Computed values

formula  symmetry  case  functional  remark  result  experiment
CsRh2As2  I4/mmm  -  r²SCAN  -  density of electronic states g(E) within roughly 0.2 eV on either side of the Fermi level 0.305 states/eV per atom  -
Sr3Ti2SnO9  P-3m1  neutral Sr vacancy (site 2 of 2), 30-atom cell  GGA-PBEsol  doubtful: the moment doesn't fit the electron count, so bands are partly filled on this k-mesh  net spin magnetic moment per cell 0.762 μ_B; maximum local spin moment 0.121 μ_B  -
tetragonal Cl₄KTl(101) slab  I4₁/a  12.6 Å film  r²SCAN  -  theoretical Eg^dir 2.929 eV  -
triclinic Ag₃Cl₁₆Cr₃Rb₆Se₂  P1  middle pair  GGA-PBEsol  -  theoretical gap between the highest occupied and lowest unoccupied levels 0.240 eV  -
monoclinic Cd₂MgS₆Zn₃  Cm  -  r²SCAN  -  theoretical maximum bandgap in the neighbourhood of the Fermi energy 2.354 eV; theoretical gap between the highest occupied and lowest unoccupied levels 2.354 eV  -
rhombohedral ordered Hg₀.₅Cd₀.₅S₀.₅Te₀.₅  R3m  neutral V_Te, 28-atom cell, from the pure elements  HSE06  doubtful: it includes the strain energy of another functional's geometry  formation enthalpy 1.44 eV  -
LaY5Ir2O14  C2/m  -  r²SCAN  -  density of electronic states g(E) within roughly 0.4 eV on either side of the Fermi level 0.220 states/eV per atom; spin polarization around the Fermi energy -79.41 %; maximum local spin moment 1.047 μ_B  -
Ca2Rh2As  P-1  P substituting for As, 1 in 6  r²SCAN  -  substitution energy E_sub -0.40 eV  -
Hf2TaSe6  R-3  sheet, 1 layer  r²SCAN+D3(BJ)  -  cleavage energy 0.39 J/m^2  -
Ruddlesden-Popper strontium orthotitanate  I4/mmm  -  r²SCAN+SOC  -  V/N 13.6 Å³ per atom  volume = 13.58 Å³/atom (diffraction)
trigonal C₂Ga₂Nb₃V  P3m1  -  GGA-PBEsol  -  theoretical VBM–CBM gap 0.00 eV  -
tetragonal Fe₄Ni₇Pt₃  P4/mmm  -  AM05  -  formation enthalpy -0.04 eV per atom  -
rhombohedral BiInMn₂O₆  R3  Mg_Mn (site 1 of 2), 1 in 8  r²SCAN+rVV10  -  net spin magnetic moment per cell 27 μ_B; maximum local spin moment 3.956 μ_B  -
LaCrCl3F3  Fmm2  -  HSE06  -  maximum local spin moment 2.583 μ_B  -
triclinic ordered Ge₂.₅Si₂.₅C  P1  -  vdW-DF2  -  density of electronic states g(E) within roughly 0.4 eV on either side of the Fermi level 0.120 states/eV per atom  -
cubic F₆LiW  Fm3̄m  Ca_Li, 1 in 4  HISS  doubtful: the average over energy may be far from the value at the Fermi level itself, and can even change the other way  density of electronic states g(E) within roughly 0.4 eV on either side of the Fermi level 0.349 states/eV per atom  -
tetragonal Au₅In  P4/mmm  Zn_Au (next to 9 Au and 1 In), 1 in 20  HSE06  -  density of electronic states g(E) within roughly 0.4 eV on either side of the Fermi level 0.264 states/eV per atom  -
cubic CoGaMnPt(110) slab  F4̄3m  8.4 Å film  LDA  doubtful: it includes the strain energy of another functional's geometry  γ_surf 2.24 J/m^2  -
monoclinic ordered Hf₀.₅Ti₀.₅S₁.₂₅Se₀.₇₅  Pm  neutral V_S (site 2 of 5), 24-atom cell, from the pure elements  r²SCAN+D3(BJ)  doubtful: the cell, or its vacuum, may be too small for this result  formation enthalpy 3.50 eV  -
orthorhombic Ag₄Au₃(010) slab  Immm  6.1 Å film  r²SCAN  -  work function Φ 4.58 eV  -
monoclinic Au₃Cu  C2/m  Pt_Au (site 2 of 3), 1 in 24  GGA-PBEsol  -  substitution energy E_sub -0.16 eV  -
Ca2LuSbO6  R-3  (11-20) surface, 5.7 Å film  HSE06  -  average nearest-neighbor distance ⟨dNN⟩ 2.028 angstrom; height difference between the highest and lowest nuclei in the film 4.784 angstrom; smallest interatomic separation 1.898 angstrom  -
trigonal LiLuSTe(112̄0) slab  P3m1  8.2 Å film  r²SCAN+D3(BJ)+SOC  -  theoretical VBM–CBM gap 2.57 eV  -
orthorhombic hafnium oxide  Pca2₁  -  PET-OMAD-S+D3(BJ) (machine-learned potential)  -  V/N 10.8 Å³ per atom  HfO2 (P21/c): volume = 11.53 Å³/atom (diffraction)